When ordered Ga0.75Al0.25N (#8) (-3% uniaxial deformation along [001]) is calculated with GFN1-xTB (tight binding), the volume is 12.6 Å³ per atom. When GeSb2S2Te2 (#8) is calculated with MACE-MPA-0 (machine-learned potential), the energy of formation is -0.09 eV per atom. We ran PBE+U on CaMgFe4O8 (#31) and found that its energy of formation is -2.08 eV per atom. We ran r2SCAN on PbZnSeTe (#69) (remark: doubtful: it includes the strain energy of another functional's geometry) and found that its energy of formation is -0.12 eV per atom. When GaAl2Sb3 (#156) is calculated with PBEsol, the elastic constant C33 is 103.5 GPa, the elastic constant C44 is 26.11 GPa, the Poisson's ratio (Hill average) is 0.266, the Vickers hardness (empirical estimate) is 4.464 GPa, the longitudinal speed of sound in a polycrystal is 4.463 km/s and the transverse speed of sound in a polycrystal is 2.521 km/s. When Al2CS (R3m) (+0.5% uniaxial strain along [1-100]) is calculated with r2SCAN, the calculated band gap is 1.23 eV. We ran PET-OMAD-S (machine-learned potential) on Ta2W3Ge5Si5 (Cm) and found that its lowest optical phonon at the zone centre (negative if imaginary) is 78.38 cm⁻¹. We ran PBEsol on In3O4Br (#123) (under 4 GPa pressure) (remark: doubtful) and found that its density of states within about 0.2 eV of the Fermi level is 0.100 states/eV per atom. When InGaCl2Br2 (C2/m) (+2% biaxial strain in the (100) plane, other dimensions held) is calculated with LDA, the energy relative to the unstrained cell is 4.879 meV/atom and the mean in-plane stress, positive in tension is 1.489 GPa. We ran GFN1-xTB (tight binding) on HfTi3C3N (#160) (-1.5% equibiaxial strain in (0001)) and found that its energy relative to the unstrained cell is 6.245 meV/atom and its mean in-plane stress, positive in tension is -7.422 GPa. We ran SevenNet-l3i5 (machine-learned potential) on ordered CdS0.25Te0.75 (#25) (same cell size and shape as Hg4STe3) and found that its shear modulus (Hill average) is 13.30 GPa, its Young's modulus (Hill average) is 35.30 GPa, its Poisson's ratio (Hill average) is 0.327, its longitudinal speed of sound in a polycrystal is 3.140 km/s, its transverse speed of sound in a polycrystal is 1.593 km/s and its elastic Debye temperature is 163.7 K. When ZrSi3C2Ge2 (#156) is calculated with LDA, the energy of formation is 0.04 eV per atom. When ordered CuGaS0.5Se1.5 (#156) is calculated with optB88-vdW, the calculated band gap is 0.00 eV. In the lab, CuGaS0.5Se1.5 (alloy, I-42d) shows a band gap of 1.87 eV (experimental value quoted from Samanta). When zinc-blende ZnSe is calculated with PBE, the volume is 23.6 Å³ per atom. Experiment gives it a volume of 22.55 Å³/atom (diffraction). When Sr2ZrRuO6 (#123) (P4/mmm before relaxation) is calculated with PBE, the calculated band gap is 0.00 eV. When BaGeMoO6 (#149) is calculated with rVV10, the mean electron mass is 0.76 electron masses. When ordered Mg0.25Cd0.25Zn0.5O (#156) (P3m1 chemical order, 30% hetero-pairs) is calculated with PBE (remark: doubtful: it includes the strain energy of another functional's geometry), the energy of formation is -1.58 eV per atom. When SiGe7 (P-43m) is calculated with LDA, the shear modulus (Hill average) is 57.55 GPa, the Young's modulus (Hill average) is 138.2 GPa, the elastic constant C11 is 134.7 GPa, the elastic constant C12 is 48.13 GPa and the elastic constant C44 is 69.64 GPa. We ran PBEsol on Co3Ni2Si10 (C2/m) (-2% uniaxial strain along [100]) and found that its density of states within about 0.4 eV of the Fermi level is 0.218 states/eV per atom, its energy relative to the unstrained cell is 4.132 meV/atom and its uniaxial stress, positive in tension is -5.339 GPa. When NbWS3Te (#156) is calculated with LDA (remark: doubtful: it includes the strain energy of another functional's geometry), the energy of formation is -0.86 eV per atom. We ran SevenNet-0 (machine-learned potential) on BaSrSnPbO6 (#25) and found that its lowest optical phonon at the zone centre (negative if imaginary) is -123.0 cm⁻¹. When FeBC (#186) (-1% equibiaxial strain in (11-20)) is calculated with PBE, the net moment is 0.85 μB per atom. When Fe2Pt3Ni3 (Pmmm) is calculated with WC, the calculated band gap is 0.00 eV. When Zn2PbP2 (#115) is calculated with SCAN, the density of states within about 0.2 eV of the Fermi level is 0.453 states/eV per atom. When Sr3AsSb (#221) (under 1 GPa pressure) is calculated with revTPSS, the mean electron mass is 0.05 electron masses. When BaHfN2 (#160) (-1.2% equibiaxial strain in (0001)) is calculated with PBEsol, the strain normal to the (0001) plane is 0.624 %. We ran LDA on wurtzite cuprous chloride (#186) and found that its lowest optical phonon at the zone centre (negative if imaginary) is 29.70 cm⁻¹. When Al4SnO8 (#12) is calculated with PBEsol (remark: without LO-TO splitting), the top optical phonon is 843 cm⁻¹. We ran PET-MAD-S 1.6 (machine-learned potential) on PbZnSe2 (#160) and found that its volume is 29.9 Å³ per atom. When silicon dioxide (#15) (biaxially strained by +1.6% in the (010) plane, cell otherwise fixed) is calculated with AM05, the energy relative to the unstrained cell is 1.765 meV/atom and the mean in-plane stress, positive in tension is 1.522 GPa. We ran vdW-DF-C09 on CdZnO2 (P3m1) and found that its energy of formation is -1.32 eV per atom. We ran rev-vdW-DF2 on ilmenite-type calcium tin oxide (uniaxially strained by +1% along [0001], zero transverse strain) and found that its calculated smallest direct gap is 3.004 eV.